{"compound": "A7 P", "space_group": "R-3m", "system": "+1% uniaxial strain along [1-100]", "method": "HSE06+D3(BJ)", "calculated band gap [eV]": 0.00, "experiment": "unstrained P (black phosphorus (orthorhombic), Cmce): band gap = 0.33 eV (4.4 K, scanning tunneling spectroscopy)"}
{"compound": "trigonal ordered Mg₀.₃₇₅Hg₀.₆₂₅S₀.₈₇₅Se₀.₁₂₅", "space_group": "P3m1", "system": "with the lattice vectors of Cd₃Hg₅S₇Se", "method": "DFT-HSE06", "calculated band gap [eV]": 0.47}
{"compound": "orthorhombic Ba₂HfOS₃", "space_group": "Immm", "method": "SCAN0", "calculated band gap [eV]": 3.50}
{"compound": "orthorhombic HfMoTa₂Si₄", "space_group": "Pmmm", "method": "DFT-PBEsol", "calculated band gap [eV]": 0.00}
{"compound": "orthorhombic CoB", "space_group": "Pnma", "system": "(100)-plane biaxial strain: +1.5%", "method": "DFT-r2SCAN", "calculated band gap [eV]": 0.00, "experiment": "unstrained CoB (Pnma): band gap = 0 eV (a metal, no gap)"}
{"compound": "Fe3Ir2PdNi6", "space_group": "Pmm2", "method": "TM", "calculated band gap [eV]": 0.00}
{"compound": "orthorhombic ordered Mg₀.₅Zn₀.₅SnO₂", "space_group": "Imm2", "method": "AK13", "calculated band gap [eV]": 2.36}
{"compound": "orthorhombic GeS", "space_group": "Pnma", "system": "+1.8% shear strain between [100] and [010]", "method": "rev-vdW-DF2", "calculated band gap [eV]": 1.07, "experiment": "unstrained GeS (Pnma): band gap = 1.65 eV"}